Formula	Space group	Case	Theory	Remark	Result	expt.
fcc Fe	Fm-3m	-	DFT (LDA)	not the ground state	density of states within about 0.2 eV of the Fermi energy 1.784 states/eV per atom; mean magnitude of the group velocity on the Fermi surface 3.501 10⁵ m/s; highest spin moment of any atom 0.000 μB	ordered moment = 0.7 μB (γ, for Fe, neutron diffraction)
AlPb2TaO6	Pmm2	on the lattice of ScPb2TaO6	DFT (r2SCAN)	-	average electron effective mass 0.77 mₑ	-
cadmium diphosphide (CdP2)	Pna2_1, #33	-	DFT-PBE	-	relative energy E_rel (reference: P43212 structure) 0.31 meV per atom	-
lithium manganese iron oxide (Li2MnFeO4)	P2, #3	-	PET-OMat-S (machine-learned potential)	-	K0 112 GPa	-
ordered MnS0.5Se0.5	R-3m, #166	+4.5% biaxial strain in the (0001) plane	DFT (r2SCAN)	-	average volume per atom 19.5 Å3/atom	-
HfZrSe4	R-3m	-	DFT (r2SCAN)	doubtful: it includes the strain energy of another functional's geometry	formation enthalpy -1.17 eV atom⁻¹	-
CoPtGeSi	Pm, #6	-	PET-OMat-S (machine-learned potential)	without LO-TO splitting	highest Γ-point phonon frequency 422 cm⁻¹	-
wurtzite indium(III) antimonide	-	+1.5% shear strain between [1-100] and [11-20]	PBE+D3(BJ)	-	computed band-gap energy 0.00 eV	unstrained InSb (F-43m): band gap = 0.16 eV
NbWS2Se2	P-6m2, #187	+3% biaxial strain in the (0001) plane	rVV10	-	density of states within about 0.2 eV of the Fermi energy 0.462 states/eV per atom	-
Mg5ZnO6	P2/m	-3.6% uniaxial strain along [001]	DFT-PBE	-	cell length a 5.257 Å; lattice parameter b 3.037 Å; lattice parameter c 7.115 Å; mass density 4.136 g cm⁻³; ⟨dNN⟩ 2.106 Å; minimum distance from Mg to its nearest neighbors 2.097 Å	-
barium zirconium titanium oxide (Ba2ZrTiO6)	P4/mmm, #123	-1.6% uniaxial strain along [110]	SevenNet-l3i5 (machine-learned potential)	-	average volume per atom 14.2 Å3/atom	-
europium lead telluride (EuPbTe2)	R-3m, #166	-	DFT-PBE	-	highest spin moment of any atom 6.638 μB	-
RePtNiGa intermetallic	F-43m, #216	-	MACE-MPA-0 (machine-learned potential)	not the ground state	softest optical mode frequency at q = 0 (negative if unstable) 88.18 cm⁻¹	-
CsCl-type AgLi	Pm-3m	-	DFT-PBE	-	average volume per atom 16.0 Å3/atom	volume = 15.90 Å³/atom (diffraction)
α-PbO2-type SnO2	Pbcn	-2% biaxial strain in the (010) plane	DFT-PBEsol	-	average volume per atom 11.7 Å3/atom	unstrained SnO2 (P42/mnm): volume = 11.92 Å³/atom (diffraction)
zinc-blende gallium(III) arsenide	-	+1% uniaxial strain along [111]	DFT-PBE	-	energy relative to the unstrained structure 0.853 meV per atom; uniaxial stress (+ tensile, − compressive) 1.165 GPa	-